Calculated properties

At the MACE-MPA-0 (machine-learned potential) level, Er replacing Y (Er_Y) (6-fold site) in CuO₆Y₃ (space group P-1, No. 2) (sublattice concentration 1/9) shows a substitution energy of -0.15 eV.
According to PBEsol, a (110)-oriented CaS₅Sn₂ surface (space group P-1, No. 2) (film thickness 7.7 Å) has an IP of 6.27 eV.
At the r2SCAN level, Y8Ti (space group I4/mmm) shows a V/N of 31.0 Å³/atom.
At the HISS level, a thin (11-20)-oriented layer of AlBaHSn (~11 Å thick, indexed on the ordered crystal's axes, outermost H replaced by Cl) shows an IP of 4.44 eV.
According to N12, Si substituting for Ga (site 1 of 3) in Ca3Ga5 (space group P21/m) (1 in 20) (remark: doubtful: it includes the strain energy of another functional's geometry) has a substitution energy of 0.11 eV.
According to r2SCAN, AgBi₈Cu₃Pt₄ (space group P-3m1, No. 164) has a V/N of 22.9 Å³/atom.
According to r2SCAN, a neutral vacancy on the Al sublattice (V_Al) (next to 6 Al and 6 Cu) in Ag₂Al₃Cu₂ (space group R3m, No. 160) (28 atoms/cell) has a DOS within ~0.4 eV of EF of 0.291 states/eV per atom.
According to optB88-vdW, As₃Pd₂Sr₃ (space group P2₁/m, No. 11) has a DOS within ~0.4 eV of EF of 0.373 states/eV per atom.
At the optB88-vdW level, a (110)-oriented Au₂Ba₃Ge₄ surface (space group C2/m, No. 12) (film thickness 8.3 Å) (remark: doubtful: it includes the strain energy of another functional's geometry) shows a surface formation energy of 0.74 J m-2.
At the r2SCAN level, the (100) surface of lanthanum diselenide (LaSe₂) (space group Immm, No. 71) (film thickness 4.3 Å) shows a conduction band minimum below the vacuum level of 3.30 eV.
According to vdW-DF2, the (001) surface of BaAg4As2 (space group P42/mnm) (8.6 Å film) (remark: doubtful: it includes the strain energy of another functional's geometry) has a surface formation energy of 0.61 J m-2.
According to BEEF-vdW, a neutral vacancy on the Cu sublattice (V_Cu) (site 2 of 2) in AgCu₄F₈ (space group C2/m, No. 12) (relative to the pure elements, supercell of 26 atoms) (remark: doubtful: it includes the strain energy of another functional's geometry) has a formation energy E_f of 0.95 eV.
At the PBEsol level, C₆MoNb₅ (space group P-62m, No. 189) shows an isotropic aggregate VP of 7.690 km/s, a speed of sound (shear waves, polycrystal) of 3.977 km/s and a ΘD (elastic) of 593.5 K.
According to PBEsol, Mn substituting for Zn in LiNbO3-type ZnTiO3 (space group R3c) (25% Mn) (remark: doubtful) has a computed max. energy gap near EF of 1.034 eV. Experimentally, undoped ZnTiO3 (R-3) has a band gap of 3.1 eV.
At the r2SCAN level, a (010)-oriented AgCoLa₂ surface (space group P2₁/m, No. 11) (film thickness 11.1 Å) shows a surface formation energy of 0.80 J m-2.
According to HSE06, Ga replacing Mg (Ga_Mg) (site 1 of 2) in β-magnesium molybdate (sublattice concentration 1/8) has a computed max. energy gap near EF of 4.478 eV, a computed energy of the lowest unoccupied state relative to the highest occupied state of 0.085 eV, a total spin moment ms of the cell of 1 μ_B and a largest single-site spin moment (m_max) of 0.153 μ_B. When undoped MgMoO4 (C2/m) is measured, the band gap is 4.97 eV (single crystal, optical absorption edge).